tetragonal Mn<sub>3</sub>Pt<sub>5</sub> (#123)
functional: r²SCAN
remark: not the ground state
crystal density: 15.75 g/cc
mean NN distance: 2.691 Å
a-axis length: 2.841 Å
lattice parameter c: 14.90 Å
average distance from the Mn site to its 12 nearest neighbors: 2.746 Å

monoclinic ordered SnSe<sub>0.25</sub>S<sub>0.75</sub> (#6), -2.4% biaxial strain in the (010) plane
functional: GGA-PBEsol
E(ε) − E(0): 6.411 meV/atom
avg. in-plane stress (+ = tension): -1.860 GPa

cubic SnS<sub>2</sub> (#227), at 1 GPa
functional: GGA-PBEsol
conduction-band effective mass: 0.38 m₀

tetragonal NbCoSe<sub>2</sub> (#115), +1.2% biaxial strain in the (001) plane
functional: r²SCAN+rVV10
mean density of states in a window of roughly ±0.2 eV centred on E<sub>F</sub>: 0.504 states/eV per atom
average Fermi velocity: 2.451 10⁵ m/s
spin polarisation in the vicinity of the Fermi level: 26.61 %
highest spin moment of any atom: 1.407 Bohr magnetons
orbital moment m<sub>orb</sub> of the most strongly magnetic element: 0.047 Bohr magnetons
E(ε) − E(0): 2.643 meV/atom

orthorhombic HfCoGe (#62), +1.5% uniaxial strain along [010], other dimensions held
functional: r²SCAN
mean NN distance: 2.504 Å
min. Hf–1NN distance: 2.728 Å
largest Hf–ligand distance in the first coordination shell: 3.500 Å

tetragonal Y<sub>2</sub>Li<sub>2</sub>In (#127)
functional: r²SCAN
remark: doubtful
mean density of states in a window of roughly ±0.2 eV centred on E<sub>F</sub>: 0.920 states/eV per atom

monoclinic Ba<sub>3</sub>Sr<sub>3</sub>Ir<sub>3</sub>Al<sub>2</sub>Ga (#8)
functional: HSEsol
mean density of states in a window of roughly ±0.4 eV centred on E<sub>F</sub>: 0.657 states/eV per atom

orthorhombic InGa<sub>2</sub>Y<sub>3</sub>N<sub>6</sub> (#38)
functional: PET-OMat-S (machine-learned potential)
lowest zone-center optical phonon frequency (negative if imaginary): -248.3 cm⁻¹

monoclinic Na<sub>3</sub>TaF<sub>8</sub> (#15), at 8 GPa
functional: r²SCAN
atomic volume: 10.8 Å^3/atom
experiment: Na3TaF8 (C2/c) at ambient pressure: volume 12.28 Å³/atom (153 K, diffraction)

hexagonal Mg<sub>3</sub>La<sub>3</sub>Pt<sub>2</sub>Ag (#189)
functional: PET-OMat-S (machine-learned potential)
arithmetic mean of the Voigt and Reuss shear moduli: 20.86 GPa
isotropic Young's modulus in the Voigt–Reuss–Hill (VRH) scheme: 55.94 GPa
elastic modulus C<sub>11</sub>: 80.26 GPa
elastic modulus C<sub>12</sub>: 40.59 GPa
elastic modulus C<sub>13</sub>: 51.17 GPa
elastic modulus C<sub>33</sub>: 82.21 GPa

rhombohedral Ga<sub>2</sub>In<sub>5</sub>As<sub>2</sub>Sb<sub>5</sub> (#160), at 1.5 GPa
functional: r²SCAN
atomic volume: 30.6 Å^3/atom

tetragonal Mo<sub>5</sub>Ge<sub>3</sub> (#140), -2.25% uniaxial strain along [110]
functional: PET-OMat-S (machine-learned potential)
atomic volume: 15.1 Å^3/atom

monoclinic C<sub>6</sub>H<sub>5</sub>NO<sub>3</sub> (#11), at 1 GPa
functional: r²SCAN+D3(BJ)
atomic volume: 9.0 Å^3/atom
experiment: C6H5NO3 (P21/m) at ambient pressure: volume 9.91 Å³/atom (125 K, diffraction)

tetragonal FeGaAl (#107), at 4 GPa
functional: HSE
a-axis length: 2.980 Å
lattice parameter c: 8.231 Å
crystal density: 6.934 g/cc
mean NN distance: 2.458 Å
min. Ga–1NN distance: 2.482 Å
largest Ga–ligand distance in the first coordination shell: 2.980 Å

trigonal CaSn<sub>2</sub>Te<sub>3</sub> (#164)
functional: optB86b-vdW
median photon energy of the optical transitions: 2.458 eV

rhombohedral Ba<sub>2</sub>CaB<sub>2</sub>O<sub>6</sub> (#166)
functional: HSE06@PBE
calculated bandgap: 6.03 eV